[r²SCAN+U+rVV10] O3SnZr in R-3: V/N = 17.2 Å3/atom
[r²SCAN] Ni2PdSi in Cmcm: V/N = 12.1 Å3/atom
[r²SCAN+rVV10] Cl2O5Sb4 in P21/c: V/N = 19.4 Å3/atom; vs experiment: volume 19.51 Å³/atom (293 K, diffraction)
[r²SCAN] zirconium in Fm-3m: V/N = 23.3 Å3/atom; vs experiment: Zr (Im-3m): volume 23.72 Å³/atom (diffraction)
[r²SCAN] Ca3Lu4O9 in R3: V/N = 14.4 Å3/atom
[HSE] HfMoN2 in Pnma: V/N = 10.7 Å3/atom
[r²SCAN+rVV10] BiNSr4Te in I4mm: V/N = 31.4 Å3/atom
[r²SCAN] Fe3NiP2 in Pmc21: V/N = 10.9 Å3/atom
[r²SCAN+rVV10] Ca7Bi3O2 in Cmmm: V/N = 24.5 Å3/atom
[r²SCAN] Au3HfTe4 in P-43m: V/N = 30.3 Å3/atom
[r²SCAN] RuZn3 in I4/mmm, no spin: V/N = 13.4 Å3/atom; vs experiment: RuZn3 (I4/mmm): volume 13.80 Å³/atom (293 K, diffraction)
[r²SCAN+rVV10] MgNa2SnTe4 in I-42m: V/N = 30.6 Å3/atom
[r²SCAN] AuK5P2 in P63/mmc: V/N = 32.3 Å3/atom; vs experiment: volume 32.18 Å³/atom (diffraction)
[r²SCAN] corundum-type Mg4Ta2O9 in P-3c1: V/N = 10.7 Å3/atom; vs experiment: volume 10.82 Å³/atom (diffraction)
[HSE] HgMgP4Si2 in I-4: V/N = 20.9 Å3/atom
[rev-vdW-DF2] HfISe in P42/mmc: V/N = 27.1 Å3/atom